Simulation summary

compound & space group & system & experimental value & method & calculated bandgap [eV] \\
\hline
copper germanium selenide (Cu2GeSe3) & Cc & (010) surface, 11.8-Å-thick slab & bulk Cu2GeSe3 (Cc): band gap = 0.81 eV (300 K, optical absorption edge) & PBEsol & 0.2 \\
HfVO4 (100) surface & P21 & 4.8-Å-thick slab & - & PBEsol & 0.2 \\
lead(II) bromide (PbBr2) & P63mc & ultrathin sheet, 1 ML & bulk PbBr2 (Pnma): band gap = 4.1 eV (8 K, two-photon excitation spectroscopy) & HSE03 & 3.5 \\
TiMoN2 (11-20) surface & P-6m2 & 7.1-Å-thick slab & - & PBEsol & 0.0 \\